Computed values

According to AM05, hexagonal hafnium(IV) silicate (P-6m2) (-4.5% biaxial strain in the (0001) plane) has a harmonic mean of the directional hole effective masses of 1.754 mₑ.
At the PBE level, monoclinic GeSi5 (C2/m) (-1.5% uniaxial strain along [001], other dimensions held) shows a strain energy of 3.005 meV/atom and a σ (uniaxial, tension positive) of -3.106 GPa.
According to PET-MAD-S 1.6 (machine-learned potential), rock salt baria (Fm-3m) has a bulk modulus B of 74 GPa. Experimentally, it has a bulk modulus of 72 GPa (powder).
According to PBEsol, B2 ZrRu (Pm-3m) (at 6 GPa) has a density of states N(E) averaged over approximately EF ± 0.2 eV of 0.295 states/eV per atom, an average electron speed at the Fermi level of 6.634 10⁵ m/s, an unscreened plasma energy averaged over polarisation directions of 5.161 eV and a mean ρ0 × λ over crystal directions of 14.88 10⁻¹⁶ Ω m².
At the SevenNet-l3i5 (machine-learned potential) level, orthorhombic ordered Nb0.25Ta0.75 (Cmmm) shows a mean atomic volume of 18.4 Å3/atom.
At the PBEsol level, monoclinic nickel tin antimonide (Ni3Sn2Sb2) (C2/m) (+0.75% shear strain between [010] and [100]) shows a mean nearest-neighbor separation of 2.573 angstrom, a minimum first-shell coordination distance d_min of Ni of 2.523 angstrom and a maximum first-shell bond length around nickel of 2.772 angstrom.
According to PBEsol, villiaumite (sodium fluoride) has an orientationally averaged electronic relative permittivity εr,∞ of 1.883, an orientationally averaged refractive index in the long-wavelength limit of 1.372 and an optical anisotropy Δn (ne − no) of 0.000. As measured, it has an electronic permittivity of 1.74 (rocksalt, long-wavelength electronic) and a refractive index of 1.3258 (NaCl structure, at 589 nm, 298 K).
At the SevenNet-0 (machine-learned potential) level, monoclinic Ga2Al2Sb3As (Cm) shows a bulk modulus B of 48 GPa.
According to AM05, osbornite (titanium(III) nitride) has a density of states N(E) averaged over approximately EF ± 0.2 eV of 0.401 states/eV per atom and an average electron speed at the Fermi level of 7.363 10⁵ m/s.
According to PBEsol, BaSnCO (P3m1) has a mean atomic volume of 20.3 Å3/atom.
According to RPBE, NiAs-type molybdenum mononitride (P63/mmc) has a density of states N(E) averaged over approximately EF ± 0.2 eV of 0.469 states/eV per atom and an average electron speed at the Fermi level of 7.047 10⁵ m/s.
According to PBE, tetragonal Nb-W-Mo compound Nb2WMo2 (I4/mmm) (-3% uniaxial strain along [100]) has a theoretical electronic band gap of 0.00 eV.